Computed values

1. Pb2ZrTiO6 (space group #25), +0.75% biaxial strain in the (001) plane: PBE0 calculated direct gap Eg,dir 4.345 eV
2. La2PdPtGe2N2 (space group #115), +0.8% uniaxial strain along [110]: GGA-PBEsol D(E) averaged from about 0.2 eV below to about 0.2 eV above EF 0.389 states/eV per atom, strain energy 0.475 meV/atom, σ (uniaxial, tension positive) 1.037 GPa
3. CaPb2Te2Se (space group #71): r2SCAN meta-GGA mean atomic volume 32.4 Å³ per atom
4. TiTaCu5Pt (space group Pmm2), -1.2% biaxial strain in the (001) plane: GGA-PBEsol D(E) averaged from about 0.2 eV below to about 0.2 eV above EF 0.671 states/eV per atom, strain energy 2.989 meV/atom, average in-plane stress (tensile positive) -3.128 GPa
5. Sr2Cu3GaSn4 (space group P-4m2), on the lattice of Sr2Ag3GaSn4: r2SCAN meta-GGA average nearest-neighbor distance 2.938 angstrom, average first-shell bond length around the Cu site 2.805 angstrom
6. MgLu3Rh3Cu2 (space group #38), +0.8% biaxial strain in the (001) plane: r2SCAN meta-GGA distance from Rh to its farthest first-shell neighbor 2.907 angstrom, out-of-plane strain normal to (001) -0.907 %
7. RuCo2Ni2Si10 (space group #160), -3.6% biaxial strain in the (0001) plane: HSE06 hybrid DFT calculated energy gap 0.00 eV
8. Ti4Ge3O (space group Cmmm): HSE12s D(E) averaged from about 0.2 eV below to about 0.2 eV above EF 0.479 states/eV per atom
9. LiHg2InS4 (space group #31): MACE-MPA-0+D3(BJ) (machine-learned potential) lowest ω_opt(Γ) (< 0 if imaginary) 22.26 cm^-1
10. Fe5Si (space group P-62m), +1% biaxial strain in the (0001) plane, other dimensions held: MACE-MPA-0 (machine-learned potential) strain energy 2.339 meV/atom, average in-plane stress (tensile positive) 3.264 GPa
11. MnFeHfGe2 (space group #119): PET-OMat-S (machine-learned potential) mean atomic volume 15.2 Å³ per atom
12. InAl3As3Bi (space group #38): B3LYP calculated energy gap 1.21 eV
13. ZrPt4Au4 (space group #139): EAM (force field) lowest ω_opt(Γ) (< 0 if imaginary) 39.16 cm^-1
14. FeCoIn (space group I4mm): GGA-PBEsol D(E) averaged from about 0.2 eV below to about 0.2 eV above EF 0.759 states/eV per atom, average band velocity magnitude at EF 3.480 10⁵ m/s, near-EF spin polarization -48.03 %, Hill shear modulus 59.72 GPa, Hill Young's modulus EH 157.4 GPa, C11 190.0 GPa
15. La3Te4 (space group #166): PET-MAD-S 1.6 (machine-learned potential) (remark: doubtful: it includes the strain energy of another functional's geometry) E_f -1.82 eV/atom
16. La4InGa3O12 (space group #2): GGA-PBEsol mean atomic volume 12.3 Å³ per atom
17. IrMn (space group #123), +1.5% biaxial strain in the (001) plane, other dimensions held: LDA (VWN) D(E) averaged from about 0.4 eV below to about 0.4 eV above EF 1.038 states/eV per atom, maximum site-projected spin moment 1.987 μ_B
18. In2O3 (space group Pbca): GW (G₀W₀@PBE) calculated direct gap Eg,dir 1.962 eV [experiment: In2O3 (Ia-3): optical gap 3.7 eV]
19. Zn4Ag4Bi3Sb (space group I4mm): DFT-LDA D(E) averaged from about 0.4 eV below to about 0.4 eV above EF 0.340 states/eV per atom
20. LaLiCu2Ni2 (space group P-3m1), -1% biaxial strain in the (10-10) plane: N12 D(E) averaged from about 0.2 eV below to about 0.2 eV above EF 0.492 states/eV per atom, strain energy 0.901 meV/atom, average in-plane stress (tensile positive) -0.841 GPa
21. Ta2Nb2SiC2 (space group #160), R3m order with 29% unlike pairs: GGA-PBEsol E_f -0.50 eV/atom
22. GaPO4 (space group #180): TASK calculated direct gap Eg,dir 7.090 eV [experiment: GaPO4 (P3121): band gap 7.1 eV]
23. Na3CrO8 (space group #121): RS-DDH calculated energy gap 5.11 eV
24. Mn5Pd (space group #189): GGA-PBEsol bulk modulus K 292 GPa